First-principles data

compound; symmetry; system; functional; remark; result; experiment
Ti2MnCo3; Pmma; -; PBE; -; largest spin moment on one atom 3.230 μB; -
cubic VSrO3; Pm-3m; ferromagnetic (001) sheets with alternating magnetization; PBE; doubtful; "largest spin moment on one atom 0.212 μB; energy relative to the ferromagnetic start -5.32 meV per V atom"; -
hexagonal BiAgEu; P63/mmc; (0001)-plane biaxial strain: +3%; PBEsol; -; "largest spin moment on one atom 6.597 μB; energy relative to the unstrained cell 16.30 meV/atom; mean in-plane stress, positive in tension 3.123 GPa"; -
orthorhombic HfCoAgF7; Cmcm; -; r²SCAN; -; largest spin moment on one atom 2.770 μB; -
RbFeBr4; P4/mmm; -; r²SCAN; -; largest spin moment on one atom 3.753 μB; -
orthorhombic VYB4; Pbam; -; PBE; -; largest spin moment on one atom 0.000 μB; -
rhombohedral WMn3O6; R3; -; PBEsol; -; largest spin moment on one atom 4.212 μB; ordered moment 4.4 μB (Ni3TeO6-type, for Mn, 5 K, neutron powder diffraction)
super-tetragonal bismuth ferrite; -; (001)-plane biaxial strain: +1.6%; PBE+U; -; largest spin moment on one atom 4.097 μB; unstrained BiFeO3 (R3c): ordered moment 3.8 μB (for Fe, approximate)
monoclinic MnRb3Ge2O7; C2/c; -; r²SCAN; -; largest spin moment on one atom 3.640 μB; -
nickel(II) oxide; -; 2D form, constrained to the SnO lattice; HSEsol; -; largest spin moment on one atom 0.000 μB; -
barium monoferrite (Fe2BaS4); -; -; LDA; -; largest spin moment on one atom 2.540 μB; -
triclinic Cr2Ni2BaO8; P1; -; PBE+U; -; largest spin moment on one atom 1.780 μB; -
orthorhombic NiAgLa4O8; Cmmm; -; r²SCAN; -; largest spin moment on one atom 1.340 μB; -
trigonal ReTaSe3Te; P3m1; under 3 GPa pressure; PBE+D3(BJ); doubtful; largest spin moment on one atom 0.347 μB; -
orthorhombic iron antimonate; F222; under biaxial strain of +2.4% in the (100) plane, other dimensions fixed; r2SCAN+rVV10; doubtful: differences from other cells or methods may come from unequal k-meshes, smearings or other settings; largest spin moment on one atom 3.867 μB; -
rhombohedral FeBiLaScO6; R3; under biaxial strain of +2.4% in the (0001) plane, other dimensions fixed; mBJ; -; largest spin moment on one atom 4.100 μB; -
orthorhombic Sn9Ru3Gd2; Cmcm; -; PBE+U; -; largest spin moment on one atom 6.990 μB; -
tetragonal MnBaSb2; I4/mmm; under uniaxial strain of -0.75% in the [001] direction; r2SCAN+rVV10; -; "largest spin moment on one atom 4.168 μB; energy relative to the unstrained cell 0.240 meV/atom; uniaxial stress, positive in tension -0.353 GPa"; MnBaSb2 (I4/mmm): ordered moment 3.95 μB (for Mn, at 4 K, by neutron diffraction, on a single crystal)
hexagonal Ni2Sc2N3Cl3; P-6m2; -; r²SCAN; -; largest spin moment on one atom 1.580 μB; -
tetragonal MoV2WO10; P-4; under uniaxial strain of -1% in the [100] direction; HSE06; -; largest spin moment on one atom 1.018 μB; -
monoclinic Mn3WNa2O8; C2/c; -; r²SCAN; -; largest spin moment on one atom 4.480 μB; -
rhombohedral MoNiMn2O6; R3; -; PBE+U; -; largest spin moment on one atom 4.580 μB; -
Cr2TeO6; P42/mnm; -; r²SCAN; -; largest spin moment on one atom 2.820 μB; ordered moment 2.5 μB (tetragonal, for Cr, neutron diffraction)
orthorhombic CoMgGeO4; Imma; (010)-plane biaxial strain: +0.5%; LDA; -; largest spin moment on one atom 2.486 μB; -